{"formula": "Ga₄Se₃S₅", "sg": "#1", "case": "ε_biax = +2.4% in the (001) plane", "xc": "HSE06", "calculated band gap [eV]": 1.88}
{"formula": "Cs₂Cu₂Cl₂IBr", "sg": "#38", "case": "+1.5% strain applied along the [001] axis", "xc": "optPBE-vdW", "volume [Å³ per atom]": 32.9}
{"formula": "ZrRhSb", "sg": "#216", "xc": "PBEsol", "bulk modulus [GPa]": 152}
{"formula": "Na₄Mg₂Zn₂SbAs₃", "sg": "#42", "xc": "r²SCAN", "hole mass (harmonic mean over directions) [m_e]": 0.186, "highest zone-centre vibration of the computed cell [cm⁻¹]": 281.1}
{"formula": "SnGe3S2Se2", "sg": "R3m", "case": "-0.5% biaxial strain in the (0001) plane", "xc": "LDA", "volume [Å³ per atom]": 21.2}
{"formula": "Ca2PtO4", "sg": "Pbam", "xc": "r²SCAN", "calculated band gap [eV]": 1.41}
{"formula": "HfSe₂", "sg": "#166", "case": "ε_biax = -1.5% in the (0001) plane", "xc": "SCAN+rVV10", "volume [Å³ per atom]": 25.1}
{"formula": "Cs₂PbCl₂At₂", "sg": "#139", "case": "+1% strain applied along the [110] axis", "xc": "HSE06", "calculated smallest direct gap [eV]": 3.074}
{"formula": "Heusler Co2MnGa", "sg": "Fm-3m", "xc": "rev-vdW-DF2", "remark": "without LO-TO splitting", "top optical phonon [cm⁻¹]": 262, "experiment": "Co2MnGa (Fm-3m): highest zone-centre phonon 260 cm⁻¹ (film, room-temperature infrared reflectance and transmittance)"}
{"formula": "BaSrW2O8", "sg": "I-4m2", "xc": "r²SCAN", "volume [Å³ per atom]": 18.1}
{"formula": "SrCoF₆", "sg": "#166", "xc": "PBEsol", "remark": "doubtful", "elastic constant C44 [GPa]": 26.46, "Poisson's ratio (Hill average)": 0.329, "longitudinal speed of sound in a polycrystal [km/s]": 4.620, "transverse speed of sound in a polycrystal [km/s]": 2.333, "elastic Debye temperature [K]": 339.7}
{"formula": "Ti2MoPt", "sg": "P4/mmm", "xc": "mBEEF", "density of states within about 0.4 eV of the Fermi level [states/eV per atom]": 0.668}
{"formula": "Si₄C₃Ge", "sg": "#121", "case": "at 2.5 GPa", "xc": "HSE06", "calculated band gap [eV]": 0.78}
{"formula": "Al₄NP₂As", "sg": "#25", "case": "-1% strain applied along the [001] axis", "xc": "r²SCAN", "volume [Å³ per atom]": 17.8}
{"formula": "MgLa2SnO6", "sg": "R-3", "case": "+1.6% uniaxial strain along [0001]", "xc": "r²SCAN", "calculated smallest direct gap [eV]": 5.123}
{"formula": "SrTiF₅", "sg": "#15", "case": "at 6 GPa", "xc": "r²SCAN+D3(BJ)", "calculated band gap [eV]": 1.04}
{"formula": "K₂CdSiSe₄", "sg": "#82", "xc": "DD-RSH-CAM", "calculated smallest direct gap [eV]": 3.705}
{"formula": "Cs4KH5", "sg": "R-3m", "xc": "HSE06", "calculated smallest direct gap [eV]": 3.329}
{"formula": "HfRuIrSi₂", "sg": "#119", "xc": "PBEsol", "energy of formation [eV per atom]": -0.85}
{"formula": "ZrVNbN₃", "sg": "#156", "xc": "MACE-MPA-0 (machine-learned potential)", "bulk modulus [GPa]": 247}
{"formula": "Li2ZnSnTe4", "sg": "I-42m", "xc": "optB88-vdW", "remark": "doubtful: it includes the strain energy of another functional's geometry", "energy of formation [eV per atom]": -0.56}
{"formula": "PtCu4", "sg": "I4/m", "xc": "EAM (force field)", "remark": "without LO-TO splitting", "top optical phonon [cm⁻¹]": 264}
{"formula": "Sc4Zn3CdSn4", "sg": "Imm2", "xc": "PET-MAD-S 1.6 (machine-learned potential)", "volume [Å³ per atom]": 20.2}
{"formula": "YCu₂GeSi", "sg": "#107", "xc": "HSE06", "bulk modulus [GPa]": 110}